| Compound | Space group | Case | experimental value | Functional | Result |
|---|---|---|---|---|---|
| Mg3BN3 | P63cm | - | Mg3BN3 (P63/mmc): volume 12.46 Å³/atom (diffraction) | hybrid DFT (HSE06) | volume per atom 12.4 A^3/atom |
| Zr3AlC | Cmcm | (011) surface | - | DFT (r2SCAN) | surface formation energy 1.85 J m-2 |
| Cd2Sn2AsP3 | C2, No. 5 | - | - | hybrid DFT (HSE06) | ΔEf -0.17 eV/atom |
| Sr2GaTaO6 | I4/m, No. 87 | - | - | r²SCAN, harmonic | lowest zone-center optical phonon frequency from r2SCAN (imaginary modes shown as negative) 22 cm⁻¹; highest Γ-point phonon frequency without LO-TO splitting (r2SCAN) 854 cm⁻¹; ω_min at cell-doubling q-points (r2SCAN, negative if imaginary) 48 cm⁻¹; frequency of the most unstable phonon mode from r2SCAN (negative, or 0 if all modes are stable) 0 cm⁻¹; r²SCAN maximum phonon frequency ω_max 854 cm⁻¹; mode-averaged phonon frequency ω_avg from the r2SCAN meta-GGA 320 cm⁻¹ |
| ilmenite-type CaSnO3 | - | - | band gap 4.4 eV (powder, optical absorption) | hybrid DFT (HSE06) | calculated Eg^dir 4.92 eV; calculated electronic band gap Eg with SOC included 4.65 eV |
| CdSbS2Br | C2/m, No. 12 | - | - | r²SCAN+rVV10 | density 5.12 g/cc; formation energy ΔEcp relative to the most competing phases -19 meV/atom; cohesive energy (E_coh) 3.00 eV/atom |
| CuBe2GaS4 | I-42m, No. 121 | - | - | hybrid DFT (HSE06) | volume per atom 16.5 A^3/atom |
| Hf(CN2)2 | Pbcn | - | - | a calculation of effective masses (r²SCAN on HSE06's structure, without spin-orbit coupling) | energy separation to the next band at the valence band maximum 0.31 eV |
| CuGaGeS4 | I-4, No. 82 | - | - | DFT (r2SCAN) | volume per atom 20.1 A^3/atom |
| AsPO5 | P2_12_12_1, No. 19 | - | - | hybrid DFT (HSE06) | magnetic moment per atom 0.00 μB/atom |
| Ag2CdSiS4 | Pc, No. 7 | - | Ag2CdSiS4 (Pmn21): band gap 2.56 eV (powder, diffuse reflectance) | hybrid DFT (HSE06) | calculated band gap 2.57 eV |
| Zr2TlC MAX phase | - | - | - | DFT-PBEsol | phonon-limited resistivity along the most conductive direction at room temperature, including spin-orbit coupling 12.14 μΩ cm; anisotropy of the resistivity tensor (largest/smallest eigenvalue) with spin-orbit effects 7.00; Ziman resistivity ρe-ph at T = 77 K with spin-orbit coupling (SOC) 2.39 μΩ cm; temperature coefficient of the phonon-limited resistivity at room temperature with spin-orbit coupling 0.392 % per K; Drude relaxation time at room temperature with spin-orbit coupling 21.7 fs; PBEsol plasma energy including spin-orbit coupling 3.64 eV |